Calculated properties

| crystal | space group | system | theory | remark | result | experiment |
|---|---|---|---|---|---|---|
| LaScInN3 | I4mm | - | GGA-PBEsol | doubtful: the gap is so narrow that the bands may be inverted | direction-averaged hole mass m_h (harmonic mean) 0.446 m_0 | - |
| ScAgSe2 | P-3m1 | biaxially strained by -0.75% in the (0001) plane | GLLB-SC | - | direction-averaged hole mass m_h (harmonic mean) 0.299 m_0 | - |
| calcite lutetium borate | R-3c | - | vdW-DF-cx | - | direction-averaged hole mass m_h (harmonic mean) 1.248 m_0 | - |
| rutile tin dioxide | P4_2/mnm | biaxially strained by -1.5% in the (001) plane | revPBE+D3(BJ) | - | direction-averaged hole mass m_h (harmonic mean) 1.480 m_0; energy difference ΔE with respect to the unstrained lattice 4.755 meV atom⁻¹; average of the two in-plane principal stresses (tension taken as positive) -4.027 GPa | - |
| cubic boron arsenide | - | +4.5% uniaxial strain parallel to [111] | GFN1-xTB (tight binding) | - | direction-averaged hole mass m_h (harmonic mean) 0.215 m_0; energy difference ΔE with respect to the unstrained lattice 26.47 meV atom⁻¹; stress along the uniaxial loading direction (positive for tension) 13.92 GPa | - |
| 3C-silicon carbide | - | -1% uniaxial strain parallel to [110] | r2SCAN meta-GGA | - | direction-averaged hole mass m_h (harmonic mean) 0.483 m_0; energy difference ΔE with respect to the unstrained lattice 1.629 meV atom⁻¹; stress along the uniaxial loading direction (positive for tension) -4.979 GPa | unstrained SiC (3C, F-43m): hole mass 0.45 m_e |
| cadmium telluride | - | -1.5% uniaxial strain parallel to [001] | GGA-PBEsol | - | direction-averaged hole mass m_h (harmonic mean) 0.129 m_0; VRH shear modulus G 14.01 GPa; Hill Young's modulus E_H 37.86 GPa; energy difference ΔE with respect to the unstrained lattice 0.583 meV atom⁻¹; stress along the uniaxial loading direction (positive for tension) -0.348 GPa | unstrained CdTe (F-43m): shear modulus 14.2 GPa; unstrained CdTe (zincblende, F-43m): hole mass 0.66 m_e, Young's modulus 37 GPa |
| cristobalite-type boron arsenate | - | under 5 GPa | DFT-LDA | doubtful | direction-averaged hole mass m_h (harmonic mean) 2.833 m_0 | - |
| ordered Sc0.5In0.5N | R-3m | - | GGA-PBEsol | - | direction-averaged hole mass m_h (harmonic mean) 0.403 m_0; VRH shear modulus G 121.1 GPa; Hill Young's modulus E_H 301.3 GPa; second-order elastic constant C11 382.0 GPa; second-order elastic constant C12 112.3 GPa | - |
| zinc blende boron phosphide | - | sheared by +1.12% between the [110] and [001] axes | PBE+D4 | - | direction-averaged hole mass m_h (harmonic mean) 0.281 m_0; energy difference ΔE with respect to the unstrained lattice 0.874 meV atom⁻¹; shear stress component 2.189 GPa | - |
| Ga2AlN3 | I-4m2 | - | GGA-PBEsol | - | direction-averaged hole mass m_h (harmonic mean) 0.460 m_0; VRH shear modulus G 109.2 GPa; Hill Young's modulus E_H 275.9 GPa; second-order elastic constant C11 376.0 GPa; second-order elastic constant C12 55.32 GPa | - |
| potassium tantalate | Pm-3m | biaxially strained by -3.6% in the (001) plane | RPBE | doubtful | direction-averaged hole mass m_h (harmonic mean) 1.454 m_0 | - |
| zinc selenide | - | biaxially strained by +1.5% in the (001) plane | r²SCAN+D3(BJ) | - | direction-averaged hole mass m_h (harmonic mean) 0.276 m_0; energy difference ΔE with respect to the unstrained lattice 2.685 meV atom⁻¹; average of the two in-plane principal stresses (tension taken as positive) 1.194 GPa | unstrained ZnSe (F-43m): hole mass 0.6 m_e (density-of-states) |
| MgZnSSe | P3m1 | under 1.5 GPa | MS2 | - | direction-averaged hole mass m_h (harmonic mean) 0.578 m_0 | - |
| 2H-SnS2 | P-3m1 | -1% biaxial strain in the (0001) plane | PBE+D3(BJ) | - | direction-averaged hole mass m_h (harmonic mean) 0.899 m_0; VRH shear modulus G 23.57 GPa; Hill Young's modulus E_H 58.56 GPa; second-order elastic constant C11 135.0 GPa; second-order elastic constant C12 35.97 GPa | - |
| wurtzite beryllium telluride | - | - | PBE+D3(BJ) | - | direction-averaged hole mass m_h (harmonic mean) 0.350 m_0 | - |
| aluminum arsenide | - | biaxially strained by -2.4% in the (110) plane | WC | - | direction-averaged hole mass m_h (harmonic mean) 0.245 m_0 | - |
| SnSi5 | I-4m2 | - | DFT-LDA | doubtful: the gap is so narrow that the bands may be inverted | direction-averaged hole mass m_h (harmonic mean) 0.195 m_0 | - |
| ZnO | F-43m | +1.2% uniaxial strain along [110] | DFT-LDA | - | direction-averaged hole mass m_h (harmonic mean) 0.339 m_0; energy difference ΔE with respect to the unstrained lattice 0.578 meV atom⁻¹; stress along the uniaxial loading direction (positive for tension) 1.338 GPa | unstrained ZnO (P63mc): hole mass 0.59 m_e (overall value) |
| MgZn2SSe2 | I-4m2 | - | GGA-PBE | - | direction-averaged hole mass m_h (harmonic mean) 0.360 m_0; VRH shear modulus G 23.33 GPa; Hill Young's modulus E_H 61.50 GPa; second-order elastic constant C11 96.00 GPa; second-order elastic constant C12 25.74 GPa | - |
| ordered AlSb0.75As0.25 | P-43m | - | DFT-LDA | - | direction-averaged hole mass m_h (harmonic mean) 0.177 m_0; VRH shear modulus G 32.60 GPa; Hill Young's modulus E_H 82.89 GPa; max. Γ phonon freq. (computed cell) 354.8 1/cm; E_mix (ref. AlAs and AlSb, both F-43m) 22.40 meV atom⁻¹; ν_H 0.271 | - |
| delafossite silver indium oxide | R-3m | biaxially strained by +3.6% in the (0001) plane, cell otherwise fixed | GLLB-SC | doubtful | direction-averaged hole mass m_h (harmonic mean) 1.869 m_0 | - |
| Li4Zn3CdAs4 | P-43m | - | GGA-PBEsol | - | direction-averaged hole mass m_h (harmonic mean) 0.103 m_0; VRH shear modulus G 40.34 GPa; Hill Young's modulus E_H 98.35 GPa; max. Γ phonon freq. (computed cell) 367.4 1/cm; E_mix (ref. LiZnAs and LiCdAs, both F-43m) 6.690 meV atom⁻¹; ν_H 0.219 | - |
| ScGaN2 | R-3m | - | optB86b-vdW | doubtful | direction-averaged hole mass m_h (harmonic mean) 0.631 m_0 | - |
| anatase (titanium dioxide) | - | biaxially strained by +1% in the (001) plane | GFN1-xTB (tight binding) | doubtful | direction-averaged hole mass m_h (harmonic mean) 1.281 m_0 | unstrained TiO2 (anatase, I41/amd): hole mass 0.8 m_e |
| AlB2N3 | I-4m2 | biaxially strained by +0.8% in the (001) plane | MS2 | - | direction-averaged hole mass m_h (harmonic mean) 0.794 m_0; energy difference ΔE with respect to the unstrained lattice 1.538 meV atom⁻¹; average of the two in-plane principal stresses (tension taken as positive) 4.961 GPa | - |
| InAlO3 | R3m | biaxially strained by -1.2% in the (0001) plane | PW91 | doubtful | direction-averaged hole mass m_h (harmonic mean) 1.528 m_0 | - |
| AlB2N2P | I-4m2 | - | r2SCAN meta-GGA | - | direction-averaged hole mass m_h (harmonic mean) 0.393 m_0 | - |
| delafossite copper aluminum oxide | R-3m | - | DFT-LDA | doubtful | direction-averaged hole mass m_h (harmonic mean) 2.497 m_0 | hole mass 0.6 m_e (delafossite 3R, single crystal, in the basal plane, 300 K, ARPES) |
| ordered Mg0.5Zn0.5Se | R-3m | sheared by +1.12% between the [11-20] and [0001] axes | GGA-PBEsol | doubtful: the gap is so narrow that the bands may be inverted | direction-averaged hole mass m_h (harmonic mean) 0.543 m_0 | - |
| InAlPAs | Pmm2 | biaxially strained by -0.5% in the (001) plane | PBEsol+D3(BJ) | - | direction-averaged hole mass m_h (harmonic mean) 0.175 m_0 | - |
| InAl2P3 | I-4m2 | - | r2SCAN meta-GGA | - | direction-averaged hole mass m_h (harmonic mean) 0.314 m_0 | - |